Calculated properties

tetragonal Ni2CdO4 (#141) by a test of r²SCAN+U's magnetic order (no splitting calculated) (remark: not an altermagnet) → mean altermagnetic spin-splitting energy calculated with the HSE06 hybrid functional 0.000 eV
orthorhombic VAlMgO4 (#63) by r²SCAN → maximum on-site magnetic moment 1.51 μ_B, μ_0M 0.00 T, lowest energy among non-FM spin configurations, referenced to FM -51 meV per magnetic atom
triclinic TaInF3 (#1) by r²SCAN → formation energy -2.47 eV/atom
wurtzite beryllium sulfide (#186) by diffusion Monte Carlo on cohesion (with LDA's fixed nodes) → E_coh (DMC) 4.39 eV/atom; vs experiment: BeS (zincblende, F-43m): cohesive energy 200.8 kcal/mol, or 4.354 eV per atom
orthorhombic Zn2GeO3 (#28) by r²SCAN → ρ_calc 5.06 g cm⁻³, decomposition energy ΔE_d (compound minus competing phases) 165 meV atom⁻¹, cohesive energy 3.96 eV/atom
cubic ZrK2Rb2Po4 (#195) by r²SCAN → calculated minimum direct band gap 2.37 eV
rhombohedral Al2Ni5Ca12LiO24 (#155) by r²SCAN (remark: the magnetic order is undecided) → magnetization M 0.11 μB/atom
orthorhombic MnVTiZrGe2 (#26) by r²SCAN → formation energy -0.63 eV/atom
cubic Pb4Pd4CoZr4(111) slab (#215) by r²SCAN → E_surf 1.48 J/m²
triclinic GeSb2Se6 (#1) by r²SCAN+rVV10 → ρ_calc 5.03 g cm⁻³, decomposition energy ΔE_d (compound minus competing phases) 61 meV atom⁻¹, cohesive energy 3.07 eV/atom
orthorhombic Fe3Mn5C4 (#38) by r²SCAN → V/N 9.7 Å^3/atom
monoclinic Bi4O5S (#15) by r²SCAN+rVV10 → ρ_calc 8.63 g cm⁻³, decomposition energy ΔE_d (compound minus competing phases) 52 meV atom⁻¹, cohesive energy 3.93 eV/atom
tetragonal Be13C5N2 (#123) by HSE06 → calculated minimum direct band gap 2.40 eV
monoclinic Gd3O4 (#12) by r²SCAN → formation energy -3.50 eV/atom
trigonal Bi3In3Na2 (#156) by r²SCAN → calculated bandgap 0.00 eV
Au2Si3Bi (P1) by r²SCAN → V/N 22.2 Å^3/atom
orthorhombic Bi2TeO6 (#64) by G0W0@r²SCAN → smallest direct quasiparticle gap from G0W0 on top of r2SCAN 3.21 eV, energy difference between the lowest direct and fundamental quasiparticle gaps (G₀W₀, r²SCAN starting point) 0.00 eV
orthorhombic VO2 (vanadium dioxide) (#61) by r²SCAN+U → ρ_calc 4.47 g cm⁻³, decomposition energy ΔE_d (compound minus competing phases) 6 meV atom⁻¹; vs experiment: VO2 (P21/c): density 4.68 g/cm³
HfFeRh2 (I4/mmm) by r²SCAN → V/N 15.2 Å^3/atom
cubic MgSe (magnesium selenide) (#216) by r²SCAN+rVV10 → B_0 35 GPa; vs experiment: MgSe (Fm-3m): bulk modulus 62.8 GPa (powder, energy-dispersive X-ray diffraction under pressure)
Eu3Hf3Sb4 (Pmma) by r²SCAN (remark: the magnetic order is undecided) → maximum on-site magnetic moment 6.93 μ_B, μ_0M 0.00 T, absolute spin polarisation at the Fermi level 0.00 %, lowest energy among non-FM spin configurations, referenced to FM -2 meV per magnetic atom
cubic Sn4Ni3Ti4 (#215) by r²SCAN → B_0 120 GPa
orthorhombic InVO4 (indium vanadate) (#63) by r²SCAN → V/N 13.6 Å^3/atom; vs experiment: volume 13.53 Å³/atom (diffraction)
cubic PbSr3PoTe3 (#221) by r²SCAN+rVV10 → ρ_calc 5.95 g cm⁻³, cohesive energy 3.92 eV/atom
triclinic NbGe3 (#2) by r²SCAN → formation energy -0.15 eV/atom
BiNi2TiO6 (P212121) by r²SCAN+U+rVV10 → V/N 10.9 Å^3/atom
BiTa7O19 (P-6c2) by r²SCANh → magnetization M 0.00 μB/atom
GaGe14Sb (F-43m), (111) surface by r²SCAN → E_surf 1.02 J/m²
orthorhombic VCa2O4 (#61) by HSE06 → V/N 12.1 Å^3/atom
monoclinic ZrSeF2 (#10) by r²SCAN+rVV10 → magnetization M 0.00 μB/atom
rhombohedral CrInF6 (#148) by the RPA on formation and cohesion (on r²SCAN's orbitals) → E_coh (RPA) 4.10 eV/atom
orthorhombic Fe4C (#65) by r²SCAN → magnetization M 1.97 μB/atom